Computed values

Q: What does SevenNet-0 (machine-learned potential) give for Ca₁₀N₄Se₃S (P1)?
A: The mean atomic volume is 22.0 A^3/atom.

Q: What does BEEF-vdW give for LaCdGa₂Al₄ (P4/mmm)?
A: The mean atomic volume is 21.2 A^3/atom.

Task: estimate the MACE-MPA-0 (machine-learned potential) result for Au₂Ag₃ (C2/m).
Answer: mean atomic volume 18.0 A^3/atom

Task: estimate the vdW-DF3-opt2 result for Rb₂In₂As₂O (C2/m).
Answer: mean atomic volume 27.3 A^3/atom

Task: estimate the SOGGA11 result for BaSrAu₄Al₂Sn₂ (Imma).
Answer: mean atomic volume 24.3 A^3/atom

Experiment gives NaLiTe (Pnma) a volume of 25.07 Å³/atom (diffraction).
Task: estimate the DFT-HSE06 result for NaLiTe (Pnma).
Answer: mean atomic volume 24.4 A^3/atom

Task: estimate the rVV10 result for As₇P (P1).
Answer: mean atomic volume 24.2 A^3/atom

Task: estimate the DFT-PBEsol result for Cu₂TlInTe₄ (C2).
Answer: mean atomic volume 30.2 A^3/atom